## cubic Dy2O3, on the r2SCAN structure
G₀W₀@PBE results
remark: 4f levels left out
theoretical band gap: 5.8 eV
expt.: band gap = 4.9 eV (optical edge)

## monoclinic In4(P2S6)3 (space group P21/c, #14), on the r2SCAN+rVV10 structure
DFT-HSE06 results
theoretical direct band gap: 2.62 eV

## La2ZrS5 (space group Pnma)
HSE06+D3 results
volume: 21 A^3/atom
expt.: volume = 21.71 Å³/atom (100 K, diffraction)

## tetragonal Li2EuGeS4 (space group I-42m, #121)
DFT-r2SCAN results
Eu spin magnetic moment ms: 6.82 μB

## monoclinic SrGa2O4 (space group P21/c, #14)
r²SCAN+rVV10 results
theoretical direct band gap: 3.81 eV

## antifluorite Mg2Ge (space group Fm-3m, #225)
BLYP results
longitudinal elastic wave velocity: 5.79 km/s
transverse sound velocity vt: 3.70 km/s
characteristic Debye temperature Θ: 428 K
expt.: Debye temperature = 363 K (300 K)

## cubic NaBa4Sb3O12 (space group Im-3m, #229)
HSE06+D3 results
theoretical band gap: 3.9 eV

## c-Zr3N4 (space group I-43d, #220)
r²SCAN-L results
volume: 11 A^3/atom
expt.: volume = 10.94 Å³/atom (diffraction)